## CrN in P6$_3$mc
r2SCAN meta-GGA results
remark: without LO-TO splitting
ω$_{max}$(Γ): 710 cm-1
measured: CrN (Fm-3m): highest zone-centre phonon = 403 cm⁻¹ (film, 300 K, far-infrared ellipsometry)